Calculated properties

crystal & symmetry & theory & remark & heat of formation [eV atom⁻¹] & experiment \\
\hline
ZrPt & Cmcm & PET-OMATPES (a learned potential that was trained on r2SCAN), at its own relaxed structure and not DFT's & - & -1.21 & formation enthalpy -190 kJ/mol \\
Nb5Si3 & I4/mcm & revPBE & - & -0.68 & formation enthalpy -485.3 kJ/mol (298 K) \\
K$_{2}$Zn(CN)$_{4}$ & Fd$\bar{3}$m, cubic & r2SCAN+D3 & - & -0.20 & formation enthalpy -100 kJ/mol (298 K) \\
claudetite (As$_{2}$O$_{3}$) & - & vdW-DF-cx & - & -1.24 & formation enthalpy -313 kcal/mol for As4O6 (monoclinic, 298 K) \\
L12 PdAu$_{3}$ & - & DFT-r2SCAN & - & -0.08 & PdAu3 (alloy, Fm-3m): formation enthalpy -32 kJ/mol, or -0.082 eV/atom (298 K, direct reaction calorimetry) \\
CeOs4P12 & Im-3 & PBE+D3 & - & -0.72 & - \\
Cu$_{2}$CeSi$_{2}$ & No. 139 & r2SCAN+D4 & - & -0.62 & - \\
Pb$_{2}$Nb$_{2}$O$_{3}$(SeO$_{3}$)$_{4}$ & C2/c, monoclinic & DFT-PBE & - & -1.47 & - \\
CsMnBr$_{3}$ & P6$_{3}$/mmc, hexagonal & DFT (LDA) & - & -1.12 & - \\
rock-salt KBr & Fm-3m & optB86b-vdW & - & -1.82 & formation enthalpy -94.12 kcal/mol (NaCl type, 298 K) \\
bütschliite K$_{2}$Ca(CO$_{3}$)$_{2}$ & - & MS2 & - & -2.05 & - \\
melilite-type Sr$_{2}$MgSi$_{2}$O$_{7}$ & - & r2SCAN+rVV10 & - & -3.29 & formation enthalpy -921.74 kcal/mol (298 K) \\
CuAl2-type FeGe$_{2}$ & - & MACE-MPA-0 (a learned potential that was trained on PBE), at its own relaxed structure and not DFT's & - & -0.03 & - \\
CePO4 & P21/c & revPBE & - & -2.77 & formation enthalpy -1964 kJ/mol, or -3.392 eV/atom (powder, 298 K, oxide melt solution calorimetry) \\
tetragonal Fe2B & I4/mcm & DFT-PBEsol & - & -0.36 & formation enthalpy -17 kcal/mol (298 K) \\
Li(H2SeO3)(HSeO3) & Pc & B3LYP & it relaxed far from the starting structure & -1.05 & formation enthalpy -1371.7 kJ/mol, or -1.1847 eV/atom (single crystal, 298.15 K, solution calorimetry) \\
ordered In$_{0.5}$Al$_{0.5}$P & I$\bar{4}$2d, tetragonal & DFT-PBE & - & -0.44 & - \\
ceria (CeO2) & Fm-3m & optB86b-vdW & - & -3.61 & formation enthalpy -1089 kJ/mol (fluorite, 298 K) \\
CeB4 & P4/mbm & PBE+D3 & - & -0.64 & - \\
antifluorite K$_{2}$Te & - & r2SCAN+rVV10, corrected for spin-orbit coupling & - & -1.20 & - \\
Y3Fe5O12 & Ia-3d & LAK & - & -2.65 & formation enthalpy -4980 kJ/mol (cubic garnet, powder, 298 K, oxide melt drop solution calorimetry) \\
orthorhombic SrPbO$_{3}$ & - & vdW-DF2 & - & -1.98 & formation enthalpy -949.4 kJ/mol (powder, 298.15 K, isoperibol solution calorimetry in 6M HCl) \\
defect chalcopyrite ZnGa2S4 & I-4 & DFT (LDA) & - & -0.77 & - \\
CaSnSiO$_{5}$ & C2/c, monoclinic & DFT (LDA) & - & -2.85 & - \\
RbSb & P2$_{1}$2$_{1}$2$_{1}$, orthorhombic & BLYP & - & -0.50 & formation enthalpy -100 kJ/mol (298.15 K, National Bureau of Standards selected value) \\
orthorhombic Ba2SiO4 & Pnma & PET-MAD (a learned potential that was trained on r2SCAN), at its own relaxed structure and not DFT's & - & -3.27 & formation enthalpy -2297 kJ/mol (298 K, calorimetry) \\
ordered Ba$_{0.6}$Sr$_{0.4}$TiO$_{3}$ & C2/m, monoclinic & vdW-DF2 & - & -3.45 & - \\
AgPd(IO$_{3}$)$_{3}$ & P$\bar{1}$, triclinic & DFT-PBEsol & it relaxed far from the starting structure & -0.33 & - \\
CuBa$_{2}$TeO$_{6}$ & No. 12 & DFT (LDA) & - & -2.09 & - \\
L21 Ni$_{2}$HfSn & - & DFT (LDA) & - & -0.55 & - \\
geikielite (MgTiO$_{3}$) & - & vdW-DF3-opt2 & - & -3.19 & formation enthalpy -1571.8 kJ/mol, or -3.2581 eV/atom (298 K) \\
Ca2Fe2O5 & Pnma & PBE+U & - & -2.40 & formation enthalpy -2130.1 kJ/mol (298 K) \\